Calculated properties

vdW-DF-cx gives monoclinic Mo3VTe4S4 (No. 6) (remark: doubtful: it includes the strain energy of another functional's geometry) an E_form of -0.60 eV/atom.
DFT (PBEsol) gives orthorhombic ordered Sc0.5Al0.5N (No. 25) an E_form of -1.63 eV/atom.
Experimentally, MgAl2O4 (Fd-3m) has a formation enthalpy of -2300.3 kJ/mol (spinel, 298 K, assessed for consistency with phase equilibria). PBE+D3 predicts that MgAl2O4 spinel has an E_form of -3.08 eV/atom.
When GaSe (P-6m2) is measured, the formation enthalpy is -159 kJ/mol (298 K). DFT-LDA gives beta-GaSe (P63/mmc) an E_form of -0.57 eV/atom.
DFT (PBEsol) gives Ga2S2Se (Cc) an E_form of -0.64 eV/atom.
RPBE predicts that monoclinic BiPd6Sb3Se4 (No. 8) has an E_form of -0.34 eV/atom.
PBEsol+D3(BJ) gives a two-dimensional structure of monoclinic ordered GaSe0.25S0.75 (No. 8) (1L) (remark: doubtful: it includes the strain energy of another functional's geometry) an E_form of -0.61 eV/atom.
r2SCAN+D3(BJ) gives monoclinic Bi4Sb4Te5Se7 (No. 10) (remark: doubtful: it includes the strain energy of another functional's geometry) an E_form of -0.29 eV/atom.
DFT (PBEsol) gives orthorhombic ordered Cd0.6Zn0.4Te (No. 44) (remark: doubtful: it includes the strain energy of another functional's geometry) an E_form of -0.37 eV/atom.
PW91 predicts that TaW2 (Fmmm) (remark: doubtful: it includes the strain energy of another functional's geometry) has an E_form of -0.07 eV/atom.
PET-MAD-S 1.6+D3(BJ) (machine-learned potential) gives triclinic Al2Ga8As3PSb6 (No. 1) an E_form of -0.30 eV/atom.
PET-OMAD-S+D3(BJ) (machine-learned potential) predicts that trigonal HfSiC2 (No. 156) has an E_form of -0.08 eV/atom.
DFT-LDA gives HfZrBr7Cl (P1) (remark: doubtful: it includes the strain energy of another functional's geometry) an E_form of -1.76 eV/atom.
MACE-MPA-0 (machine-learned potential) predicts that trigonal AlIn2Sb2As (No. 156) has an E_form of -0.17 eV/atom.
DFT (PBEsol) predicts that Cu6In3ScGa2O12 (P-31m) has an E_form of -1.43 eV/atom.
In the lab, CoSi2 (Fm-3m) shows a formation enthalpy of -24.6 kcal/mol (298 K). RPBE predicts that fluorite-type CoSi2 (No. 225) (remark: doubtful: it includes the strain energy of another functional's geometry) has an E_form of -0.35 eV/atom.